IrCuAl2 (space group No. 67) was studied in GGA-PBE, where its lattice constant a equals 5.114 Å, its lattice constant b equals 8.126 Å and its lattice constant c equals 5.248 Å. In the lab, it shows a = 5.065 Å (X-ray powder diffraction, on the paper's own axes).
A two-dimensional (2D) nanosheet of GeBi2Te4 (space group No. 160) (1 layer) was studied in GGA-PBE (remark: doubtful), where its electron affinity equals 4.20 eV.
Within GGA-PBEsol, hexagonal-diamond Ge(11-20) surface (6.1 Å film, hydrogen-capped) is found to have a calculated smallest direct gap of 2.124 eV.
Within rSCAN, the (001) surface of TiO2 (space group Pnma) (13.5 Å film) (remark: doubtful: it includes the strain energy of another functional's geometry) is found to have a surface energy of 0.83 J/m². In the lab, TiO2 (rutile, P42/mnm) shows a mean surface energy of 2.2 J/m² (anhydrous surface).
TiNiSi2(100) surface (space group No. 31) (7.6 Å film) was studied in GGA-PBEsol, where its mean distance to the nearest neighbour equals 2.377 Å, its distance between the film's outermost nuclei equals 5.938 Å and its shortest distance between two atoms equals 2.288 Å.
InGaAl4N6 (space group No. 146) was studied in LDA, where its hole mass (harmonic mean over directions) equals 1.065 m_e.
Within GGA-PBEsol, a two-dimensional (2D) nanosheet of Hf2Zr2TeS4Se3 is found to have an energy of mixing from Hf2Zr2S5Se3 and Hf2Zr2Te5Se3 as such sheets of -1.143 meV/atom.
Within HSE06@PBE, a (110) film of ZrSiO4 (about 9 Å thick, with Se for the outermost O) is found to have a calculated band gap of 2.43 eV.
Within LAK, CeLaH4 (space group No. 166) is found to have a largest spin moment on one atom of 0.975 μB.
The (100) surface of TaNiAl2 (space group I-4m2) (3.7 Å film) was studied in WC (remark: doubtful), where its density of states within about 0.2 eV of the Fermi level equals 0.510 states/eV per atom.
Within r²SCAN, fcc Al(111) surface (11.5 Å film) is found to have a surface energy of 0.94 J/m². Experiment gives Al (Fm-3m) a mean surface energy of 1.14 J/m² (in ultra high vacuum or helium).
Si2GeN4(010) surface (space group No. 11) (7.5 Å film) was studied in PBE+D3, where its calculated smallest direct gap equals 0.896 eV.
Within PBE+D3(BJ), a two-dimensional (2D) nanosheet of ordered HfS0.5Se1.5 (space group No. 164) (2 layers) is found to have an ionization potential of 5.59 eV.
Within PBE+D3(BJ), a two-dimensional (2D) nanosheet of Ga3SeS2 (space group No. 12) (1 layer) is found to have a mean distance to the nearest neighbour of 2.382 Å, a height between the outermost atoms of 4.945 Å, a lattice constant a of 3.676 Å and a lattice constant b of 19.06 Å.
Al incorporated on the Sn sublattice in Sn2PtSe6 (space group No. 164) (1 in 8) was studied in GGA-PBE (remark: doubtful: it includes the strain energy of another functional's geometry), where its substitution energy equals -1.01 eV.
lonsdaleite (C) (space group P63/mmc) was studied in LDA, where its calculated band gap equals 3.15 eV. When C (diamond, Fd-3m) is measured, the band gap is 5.45 eV (undoped).
Within r²SCAN, HfNiSi2 (space group No. 31) is found to have a density of states within about 0.2 eV of the Fermi level of 0.251 states/eV per atom.
Hg incorporated on the Au sublattice in AuCuSn2 (space group No. 164) (25% Hg) was studied in LAK (remark: doubtful: differences from other cells or methods may come from unequal k-meshes, smearings or other settings), where its density of states within about 0.4 eV of the Fermi level equals 0.328 states/eV per atom.
Ga incorporated on the Si sublattice (site 2 of 2) in ordered Ge0.25Si0.75O2 (space group No. 81) (1 in 6) was studied in GGA-PBE, where its net spin moment of the cell equals 1.001 μB and its largest spin moment on one atom equals 0.361 μB.
A neutral Si vacancy (next to 2 Si, 3 Ti and 4 Zr) in ordered Zr0.5Ti0.5Si (space group No. 11) (32-atom cell, from the pure elements) was studied in r²SCAN (remark: doubtful: it includes the strain energy of another functional's geometry), where its formation energy equals 2.67 eV.
rhombohedral SbI3 (space group R-3) was studied in rev-vdW-DF2, where its volume equals 41.6 Å³ per atom. In the lab, it shows a volume of 42.20 Å³/atom (diffraction).
BaSrHf2O6 (space group No. 65) was studied in GGA-PBE, where its mean electron effective mass equals 0.50 electron masses.
Within GGA-PBEsol, WRh3(0001) surface (space group No. 194) (10.8 Å film) is found to have a surface energy of 2.75 J/m².
Within r²SCAN, a two-dimensional (2D) nanosheet of NbSe2 (space group No. 194) (3 layers) is found to have a work function of 5.73 eV. Experimentally, NbSe2 (P63/mmc) has a work function of 5.9 eV.